Within r2SCAN+rVV10, Zr3TaSe8 (space group R-3m) is found to have a formation energy of -1.38 eV per atom.
Within r2SCAN+U, SnV2(P2O7)2 (space group P1) is found to have a volume of 12.5 Å³ per atom.
Fr2PCl7 (space group Fm-3m) was studied in r2SCAN+rVV10, where its distance to the next valence band equals 0.00 eV.
LiYMo2O8 (space group I-4) was studied in r2SCAN shifted to the HSE06 gap, where its onset of direct absorption at 1 per μm equals 4.73 eV, its calculated onset above band gap equals 0.11 eV, its onset of direct absorption at 10 per μm equals 5.10 eV, its direct absorption at 589 nm equals 0.00 per μm and its efficiency of an ideal solar cell 0.5 μm thick by direct absorption equals 0.0 %.
C6H4ClN3O4 (space group P21) was studied in r2SCAN+rVV10, where its electrons per atom (filled shells, C 2p) equals 2.5, its band centre from the valence band top (filled shells, C 2p) equals -5.22 eV, its electrons per atom (filled shells, H 1s) equals 0.5, its band centre from the valence band top (filled shells, H 1s) equals -6.70 eV, its electrons per atom (filled shells, O 2p) equals 4.4 and its band centre from the valence band top (filled shells, O 2p) equals -3.57 eV.
Within r2SCAN+rVV10, monoclinic CeRb2S4Sn (space group P2/m, No. 10) is found to have an energy above hull of 63 meV/atom, a cohesive energy of 4.21 eV/atom, a density of 4.08 g/cm³ and a formation energy with spin-orbit coupling of -1.487 eV/atom.
monoclinic Ac2HfMgS6 (space group P21/c, No. 14) was studied in r2SCAN, where its nearest neighbours (Hf–S) equals 2.52 Å, its nearest neighbours (Mg–S) equals 2.53 Å and its nearest neighbours (Ac–S) equals 2.98 Å.
triclinic PtC10N2H10Cl2 (space group P-1, No. 2) was studied in HSE06, where its calculated band gap equals 3.62 eV.
Within r2SCAN, orthorhombic Hf4InSn (space group Cmmm, No. 65) is found to have an electrons outside the atoms per formula unit of 0.27.
monoclinic Cl6TlU (space group C2/m, No. 12) was studied in HSE06, where its calculated band gap equals 3.44 eV.
MnAsO4 (space group Cmmm) was studied in r2SCAN + spin-orbit coupling, where its magnetic anisotropy constant equals 1.80 MJ/m³ and its magnetic anisotropy energy equals 0.68 meV per magnetic atom.
Within HSE06, Li2Ni(PO4)2 (space group Cm) is found to have a calculated band gap of 0.75 eV.
Within r2SCAN, orthorhombic Hf2Sc4Zr (space group Immm, No. 71) is found to have a log moment slope with log volume of -0.36 and a hydrostatic bulk modulus of 72.3 GPa.
Experiment gives CuAlO2 (R-3m) a volume of 10.04 Å³/atom (diffraction). Within r2SCAN, CuAlO2 (space group I-42d) is found to have a volume of 10.9 Å³ per atom.
Within HSE06, monoclinic NiO6PuZn (space group C2/c, No. 15) is found to have a calculated least direct gap of 2.21 eV.
hexagonal Bi2FeY6 (space group P-62m, No. 189) was studied in r2SCAN+rVV10, where its site moments (Fe) equals -2.77 μB.
RuRh3 (space group Pm-3m) was studied in r2SCAN, where its volume equals 13.7 Å³ per atom.
Within r2SCAN, tetragonal AuLaMg2Sn (space group I4mm, No. 107) is found to have a calculated band gap of 0.00 eV.
monoclinic Ag2FeO6Sb (space group P21/c, No. 14) was studied in r2SCAN+U, where its mean electron effective mass equals 5.50 electron masses.
ZrPt2Ag (space group I4/mmm) was studied in r2SCAN, where its nearest neighbours (Pt–Ag) equals 2.86 Å and its nearest neighbours (Zr–Pt) equals 2.86 Å.
Within r2SCAN, orthorhombic CoNi2Zn3 (space group Cmmm, No. 65) is found to have a formation energy of -0.15 eV per atom.
CaMnCoP2 (space group I-4m2) was studied in r2SCAN, where its wavelength (dip in reflectance) equals 480 nm and its reflectance (dip in reflectance) equals 34 %.
Within r2SCAN+rVV10, monoclinic C8H12Ag2N4O6S (space group C2/c, No. 15) is found to have an energy above hull of 245 meV/atom, a cohesive energy of 4.49 eV/atom and a density of 2.64 g/cm³.
Within r2SCAN, Ba2Sr6Pd (space group Fm-3m) is found to have a plasma frequency of 2.03 eV, a rms Fermi velocity of 3.55 ×10⁵ m/s, a resistivity times mean free path of 44.7 ×10⁻¹⁶ Ω m² and a spin polarisation of current of -3 %.